Simulation summary

Task: estimate the r2SCAN result for Cu2CdSiTe2S2 in C2.
Answer: mean Cu Bader volume 15.5 Å^3, mean Cd Bader volume 21.5 Å^3, mean Si Bader volume 11.4 Å^3, mean Te Bader volume 35.0 Å^3 and mean S Bader volume 25.9 Å^3

Task: estimate the HSE06 result for PdSeS in P3m1, no. 156.
Answer: computed bandgap 0.00 eV
In experiments on PdSeS (alloy, Pbca), the band gap is 0.65 eV.

Task: estimate the r2SCAN result for AgBi2TeO8 in C2/m.
Answer: unscreened Drude ħω_p 2.10 eV, lowest principal unscreened plasma frequency 1.69 eV, lowest-energy plasmon 1.26 eV, width of the transparency window above the plasmon 0.00 eV, solar absorptance αs (opaque) 72 % and visible light transmittance of a 10 nm film 72 %

Task: estimate the r2SCAN with spin–orbit coupling result for FrLiMnSe2 in I-4m2.
Answer: MAE/V 0.16 MJ/m³ and MAE 0.13 meV per magnetic atom

Task: estimate the r2SCAN result for Sr2Ag2TeSeF2 in P4mm.
Answer: electron effective mass m* 0.31 m₀

Q: What does r2SCAN give for BaAg3In2 in P6/mmm, no. 191?
A: The number of electrons in occupied 5p states per Ba atom is 6.0, the mean energy of the filled barium 5p states measured from the Fermi level is -14.16 eV, the number of electrons in occupied 4d states per Ag atom is 9.8, the mean energy of the filled silver 4d states measured from the Fermi level is -5.02 eV, the number of electrons in occupied 5s states per In atom is 1.5 and the mean energy of the filled indium 5s states measured from the Fermi level is -5.65 eV.

Q: What does r2SCAN give for CoCuZnGa in P4mm, no. 99?
A: The Fermi-level density of states is 0.34 per eV per atom.

Task: estimate the r2SCAN result for Ca2CuAu3Al4 in P-4m2, no. 115.
Answer: average volume per atom 19.5 Å^3/atom